{"formula": "Tl₂Na₂TiTe₄", "sg": "C222", "xc": "PBEsol", "remark": "without LO-TO splitting", "highest Γ-point phonon frequency [cm-1]": 286}
{"formula": "gamma′-Ni3Al", "sg": "Pm-3m", "case": "+3.6% biaxial strain in the (110) plane", "xc": "EAM (force field)", "remark": "without LO-TO splitting", "highest Γ-point phonon frequency [cm-1]": 373}
{"formula": "YRh₂NiB", "sg": "P4/mmm", "case": "uniaxial strain ε = -2% along [100]", "xc": "r2SCAN", "remark": "without LO-TO splitting", "highest Γ-point phonon frequency [cm-1]": 578}
{"formula": "Ti5Ru", "sg": "Cmmm", "case": "+3% uniaxial strain along [100]", "xc": "CHGNet 0.3.0 (machine-learned potential)", "remark": "without LO-TO splitting", "highest Γ-point phonon frequency [cm-1]": 191}
{"formula": "TaNbO₂Br₄I₂", "sg": "Cm", "xc": "r²SCAN+D3(BJ)", "remark": "without LO-TO splitting", "highest Γ-point phonon frequency [cm-1]": 413}
{"formula": "InGa₃N₃As", "sg": "Cm", "case": "+3% biaxial (010) strain at constant perpendicular cell length", "xc": "PET-OMat-S (machine-learned potential)", "remark": "without LO-TO splitting", "highest Γ-point phonon frequency [cm-1]": 527}
{"formula": "Cs2CaCd2Se4", "sg": "C2/m", "case": "-1% biaxial strain in the (010) plane", "xc": "PBEsol", "remark": "without LO-TO splitting", "highest Γ-point phonon frequency [cm-1]": 214}
{"formula": "In₂GaAsP₂", "sg": "Imm2", "xc": "r2SCAN", "remark": "without LO-TO splitting", "highest Γ-point phonon frequency [cm-1]": 355}
{"formula": "LuPd4In", "sg": "F-43m", "xc": "PBEsol", "remark": "without LO-TO splitting", "highest Γ-point phonon frequency [cm-1]": 306}
{"formula": "KLa₂NbO₆", "sg": "C2/m", "case": "biaxially strained by -1.5% in the (010) plane", "xc": "r2SCAN", "remark": "without LO-TO splitting", "highest Γ-point phonon frequency [cm-1]": 809}
{"formula": "B1 magnesium telluride", "case": "at 2 GPa", "measured": "MgTe (phase not stated) at ambient pressure: zone-centre TO phonon = 235 cm⁻¹ (300 K, Raman spectroscopy)", "xc": "PBEsol", "remark": "without LO-TO splitting", "highest Γ-point phonon frequency [cm-1]": 176}
{"formula": "As₂O₂Se", "sg": "I4/mmm", "xc": "optB88-vdW", "remark": "without LO-TO splitting", "highest Γ-point phonon frequency [cm-1]": 428}
{"formula": "half-Heusler HfRhSb", "sg": "F4̄3m", "xc": "PBEsol", "remark": "without LO-TO splitting", "highest Γ-point phonon frequency [cm-1]": 205}
{"formula": "niobium disulfide", "sg": "R3̄m", "case": "-1.5% biaxial (0001) strain at constant perpendicular cell length", "measured": "unstrained NbS2 (3-layer polytype, R3m): highest zone-centre phonon = 450 cm⁻¹ (Raman spectroscopy)", "xc": "r²SCAN+D3(BJ)", "remark": "without LO-TO splitting", "highest Γ-point phonon frequency [cm-1]": 414}
{"formula": "Cr₂Mn₃Al", "sg": "P4/mmm", "xc": "PBEsol", "remark": "without LO-TO splitting", "highest Γ-point phonon frequency [cm-1]": 377}
{"formula": "WRu₂Cu", "sg": "Cmcm", "xc": "PBEsol", "remark": "without LO-TO splitting", "highest Γ-point phonon frequency [cm-1]": 257}
{"formula": "GeSn₂C₃", "sg": "P3m1", "xc": "r2SCAN", "remark": "without LO-TO splitting", "highest Γ-point phonon frequency [cm-1]": 741}
{"formula": "aluminum nitride", "sg": "R3m", "case": "uniaxial strain ε = +0.8% along [0001]", "measured": "AlN (F-43m): highest zone-centre phonon = 646 cm⁻¹ (film, infrared spectroscopic ellipsometry)", "xc": "r2SCAN", "remark": "without LO-TO splitting", "highest Γ-point phonon frequency [cm-1]": 867}
{"formula": "Rb₅CuO₂Te", "sg": "P4/mmm", "xc": "PBEsol", "remark": "without LO-TO splitting", "highest Γ-point phonon frequency [cm-1]": 617}
{"formula": "Sr₂Zn₂In₂Al₃Ga", "sg": "C2", "case": "with the lattice vectors of Sr₂Zn₂In₂Cd₃Ga", "xc": "PET-OMat-S (machine-learned potential)", "remark": "without LO-TO splitting", "highest Γ-point phonon frequency [cm-1]": 247}
{"formula": "CaCd2ZnTe4", "sg": "R3m", "xc": "PBEsol", "remark": "without LO-TO splitting", "highest Γ-point phonon frequency [cm-1]": 223}
{"formula": "AlInGa2As3Sb", "sg": "Amm2", "case": "+4.5% biaxial strain in the (001) plane", "xc": "PET-MAD-S 1.6 (machine-learned potential)", "remark": "without LO-TO splitting", "highest Γ-point phonon frequency [cm-1]": 303}
{"formula": "B1 cadmium oxide", "measured": "highest zone-centre phonon = 262 cm⁻¹ (rocksalt, infrared measurements)", "xc": "PET-OMAD-S (machine-learned potential)", "remark": "without LO-TO splitting", "highest Γ-point phonon frequency [cm-1]": 263}
{"formula": "CrPdNi4", "sg": "F-43m", "xc": "r2SCAN", "remark": "not the ground state; without LO-TO splitting", "highest Γ-point phonon frequency [cm-1]": 374}